Calculated properties

WON in P21/c, monoclinic, no spin by DFT (r2SCAN) → average volume per atom 10.1 Å3/atom
CoGdO2 in R-3m, rhombohedral by DFT (PBE) → average volume per atom 16.4 Å3/atom
IrReV2 in Fm-3m, cubic, no spin by DFT (r2SCAN) → average volume per atom 13.7 Å3/atom
Mn4NBr5 in P1 by r2SCAN+U+rVV10 → average volume per atom 24.9 Å3/atom
WHf2O7 in P-1, triclinic by DFT (PBE) → average volume per atom 12.7 Å3/atom
RhPb2 in Cmce by DFT (r2SCAN) → average volume per atom 23.2 Å3/atom; vs experiment: RhPb2 (I4/mcm): volume = 21.64 Å³/atom (diffraction)
Rh3Y5 in P63/mcm, hexagonal by DFT (PBE) → average volume per atom 23.5 Å3/atom
PtNiGd2 in Amm2, orthorhombic by DFT (r2SCAN) → average volume per atom 21.6 Å3/atom
tetragonal scheelite BiVO4 in I41/a by DFT (r2SCAN) → average volume per atom 12.7 Å3/atom; vs experiment: BiVO4 (Pbcn): volume = 13.44 Å³/atom (diffraction)
RhFe7N in I-4m2, tetragonal by DFT (r2SCAN) → average volume per atom 11.7 Å3/atom
Cr7WO12 in R-3 by r2SCAN+U → average volume per atom 10.0 Å3/atom
BiCaNaI6 in P312, trigonal by vdW-DF-cx → average volume per atom 39.8 Å3/atom
NaLiSiS3 in Pna21 by r2SCAN+rVV10 → average volume per atom 21.2 Å3/atom
CdIr5Ba4 in Pmmm, orthorhombic by DFT (r2SCAN) → average volume per atom 25.5 Å3/atom
Zr5Ca2O12 in P1, triclinic by DFT (PBE) → average volume per atom 12.9 Å3/atom
VCsI3 in P63/mmc, hexagonal by DFT (r2SCAN) → average volume per atom 40.1 Å3/atom; vs experiment: volume = 38.72 Å³/atom (diffraction)
RuCoFeGe in P4/nmm, tetragonal by DFT (r2SCAN) → average volume per atom 12.5 Å3/atom
potassium hexachloroniobate(V) in P21, monoclinic by r2SCAN+rVV10 → average volume per atom 27.9 Å3/atom
Y4Ir in P4/nbm by DFT (PBE) → average volume per atom 29.6 Å3/atom
KZn2InF6 in P4/mmm by DFT (r2SCAN) → average volume per atom 13.6 Å3/atom
Ca2SrP2 in P-3m1, trigonal by r2SCAN+rVV10 → average volume per atom 28.3 Å3/atom
CuBi3O4Br2 in Amm2, orthorhombic by r2SCANh → average volume per atom 19.2 Å3/atom
MnCd3Se4 in P-43m, cubic by r2SCAN+rVV10 → average volume per atom 27.5 Å3/atom
thallium(I) arsenate in P63mc, hexagonal by DFT (PBE) → average volume per atom 22.2 Å3/atom